| crystal | symmetry | case | theory | result | measured |
|---|---|---|---|---|---|
| BaSnO3 | Pm-3m | on the lattice of BaFeO3 | r2SCAN | isotropic Poisson ratio (VRH) 0.285; v_L (polycrystal) 7.784 km/s; transverse acoustic velocity v_T in polycrystalline form 4.271 km/s; Debye temperature from elastic constants 615.1 K | BaSnO3 (Pm-3m): longitudinal speed of sound = 6.37 km/s (at 95% of full density, at room temperature, by ultrasonic pulse-echo, on a polycrystal), transverse speed of sound = 3.81 km/s (at 95% of the theoretical density, at room temperature, by ultrasonic pulse-echo, on a sintered polycrystal); unstrained BaSnO3 (Pm-3m): Poisson's ratio = 0.22 (ceramic, 298 K, 95% dense, derived from measured E and G), Debye temperature = 522 K (polycrystal, 95% dense, from elastic constants, ultrasonic pulse-echo sound speeds) |
| 3C-Ag | - | - | optB86b-vdW | isotropic Poisson ratio (VRH) 0.365; v_L (polycrystal) 3.786 km/s; transverse acoustic velocity v_T in polycrystalline form 1.745 km/s; Debye temperature from elastic constants 227.1 K | Poisson's ratio = 0.38 (fcc), longitudinal speed of sound = 3.6 km/s (approximate), transverse speed of sound = 1.66 km/s (polycrystal), Debye temperature = 225 K (fcc) |
| Si-I | - | - | LDA | isotropic Poisson ratio (VRH) 0.223; empirically estimated Vickers hardness 9.940 GPa; v_L (polycrystal) 8.799 km/s; transverse acoustic velocity v_T in polycrystalline form 5.255 km/s; Debye temperature from elastic constants 642.6 K | Poisson's ratio = 0.28 (diamond cubic, 300 K, (100) orientation), Vickers hardness = 12 GPa, longitudinal speed of sound = 8.95 km/s (298 K, isotropic average from elastic moduli), transverse speed of sound = 5.32 km/s (298 K, quasi-isotropic), Debye temperature = 645 K (diamond, 300 K) |
| cubic IrO2 | Pa-3 | - | r2SCAN | isotropic Poisson ratio (VRH) 0.293; v_L (polycrystal) 6.468 km/s; transverse acoustic velocity v_T in polycrystalline form 3.500 km/s; Debye temperature from elastic constants 545.5 K | - |
| B3 AlP | - | - | PBE+D3(BJ) | isotropic Poisson ratio (VRH) 0.274; empirically estimated Vickers hardness 7.146 GPa; v_L (polycrystal) 7.992 km/s; transverse acoustic velocity v_T in polycrystalline form 4.461 km/s; Debye temperature from elastic constants 542.6 K | Knoop hardness = 500 kgf/mm² (zincblende), Debye temperature = 687 K (300 K) |
| cubic Li2TlAl | Fm-3m | - | vdW-DF2 | isotropic Poisson ratio (VRH) 0.267 | - |
| cubic SnS2 | Fd-3m | - | PBE+D3(BJ) | isotropic Poisson ratio (VRH) 0.228; v_L (polycrystal) 4.264 km/s; transverse acoustic velocity v_T in polycrystalline form 2.532 km/s; Debye temperature from elastic constants 293.1 K | - |
| geversite (PtSb2) | - | - | r2SCAN | isotropic Poisson ratio (VRH) 0.254; v_L (polycrystal) 4.466 km/s; transverse acoustic velocity v_T in polycrystalline form 2.564 km/s; Debye temperature from elastic constants 298.6 K | Debye temperature = 330 K (pyrite, single crystal, 0 K, calorimetric, approximate) |
| cubic Si3Ge5 | P-43m | - | PBE | isotropic Poisson ratio (VRH) 0.196; empirically estimated Vickers hardness 8.172 GPa; v_L (polycrystal) 5.869 km/s; transverse acoustic velocity v_T in polycrystalline form 3.609 km/s; Debye temperature from elastic constants 420.9 K | - |
| galena (PbS) | Fm-3m | - | PBEsol | isotropic Poisson ratio (VRH) 0.268; v_L (polycrystal) 3.678 km/s; transverse acoustic velocity v_T in polycrystalline form 2.072 km/s; Debye temperature from elastic constants 232.5 K | Poisson's ratio = 0.27 (polycrystal, PECS sintered), longitudinal speed of sound = 3450 m/s (300 K, ultrasonic pulse-echo), transverse speed of sound = 2.05 km/s (from the shear modulus and density), Debye temperature = 228 K |
| Tl | Im-3m | - | vdW-DF-cx | isotropic Poisson ratio (VRH) 0.407; v_L (polycrystal) 1.959 km/s; transverse acoustic velocity v_T in polycrystalline form 0.776 km/s; Debye temperature from elastic constants 85.62 K | Tl (P63/mmc): Poisson's ratio = 0.45 (polycrystal, 295 K), transverse speed of sound = 480 m/s, or 0.48 km/s, Debye temperature = 78.5 K (compiled low-temperature limit); Tl (hcp, P63/mmc): longitudinal speed of sound = 1.63 km/s |
| cubic SrTe2 | Pa-3 | - | PBE | isotropic Poisson ratio (VRH) 0.380; v_L (polycrystal) 2.706 km/s; transverse acoustic velocity v_T in polycrystalline form 1.190 km/s; Debye temperature from elastic constants 115.2 K | - |
| cubic perovskite SrSnO3 | - | - | PBE | isotropic Poisson ratio (VRH) 0.243; v_L (polycrystal) 6.561 km/s; transverse acoustic velocity v_T in polycrystalline form 3.822 km/s; Debye temperature from elastic constants 526.3 K | - |
| C15 CaAl2 | Fd-3m | - | PBE | isotropic Poisson ratio (VRH) 0.198; v_L (polycrystal) 6.815 km/s; transverse acoustic velocity v_T in polycrystalline form 4.184 km/s; Debye temperature from elastic constants 494.5 K | - |
| LaBiAl2O6 | Fm-3m | on the lattice of LaYAl2O6 | PBEsol | isotropic Poisson ratio (VRH) 0.244; v_L (polycrystal) 7.308 km/s; transverse acoustic velocity v_T in polycrystalline form 4.254 km/s; Debye temperature from elastic constants 644.7 K | - |
| cubic perovskite BaTiO3 | - | - | BLYP | isotropic Poisson ratio (VRH) 0.234; v_L (polycrystal) 7.038 km/s; transverse acoustic velocity v_T in polycrystalline form 4.146 km/s; Debye temperature from elastic constants 575.0 K | BaTiO3 (P4mm): Poisson's ratio = 0.3 (ceramic, approximate value), longitudinal speed of sound = 5.3 km/s (piezoelectric transducer material), transverse speed of sound = 3160 m/s (298 K, poled ceramic, constant D) |